Calculated properties

- MgMnO$_3$ ilmenite: HSE06 average volume per atom 9.6 Å^3/atom
- Ag$_2$AlBO$_4$ (space group I$\bar{4}$): r²SCAN average volume per atom 10.9 Å^3/atom
- CuRuO$_4$ (space group Cmmm): r²SCAN average volume per atom 10.1 Å^3/atom
- Ga3AlSb4 (space group P-43m): r2SCAN+rVV10 average volume per atom 28.6 Å^3/atom
- GaHf$_3$N$_2$ (space group R3m): r²SCAN average volume per atom 14.2 Å^3/atom
- Eu3Si4P6 (space group P21/m): r²SCAN average volume per atom 21.7 Å^3/atom
- Mn2Ir4GaGe (space group R-3m): r²SCAN average volume per atom 13.9 Å^3/atom
- CdAs$_2$O$_6$ (space group P$\bar{3}$1m): r²SCAN average volume per atom 11.1 Å^3/atom [measured: volume = 10.91 Å³/atom (293 K, diffraction)]
- double perovskite Sr₂CuTeO₆: HSE06 average volume per atom 12.5 Å^3/atom [measured: volume = 12.49 Å³/atom (diffraction)]
- AgAlTe2 (space group I-42d): HSE06+D3 average volume per atom 29.2 Å^3/atom [measured: volume = 29.31 Å³/atom (diffraction)]
- Li$_5$Mn$_3$Ti$_2$O$_{10}$ (space group P$\bar{1}$): r2SCAN+U average volume per atom 9.4 Å^3/atom
- YMn₈Fe₄ (space group Cm, monoclinic): r²SCAN average volume per atom 14.3 Å^3/atom
- Mg$_4$Pt$_2$Ag (space group Immm), no spin: r²SCAN average volume per atom 16.7 Å^3/atom
- K2Ag3Pb2O6 (space group P-31m): r²SCAN average volume per atom 16.9 Å^3/atom
- CoSbS (space group P2$_1$3): r2SCAN+rVV10 average volume per atom 16.3 Å^3/atom [measured: CoSbS (Pmn21): volume = 17.15 Å³/atom (diffraction)]
- SrPd$_2$Pb$_2$ (space group C2/m): r²SCAN average volume per atom 25.7 Å^3/atom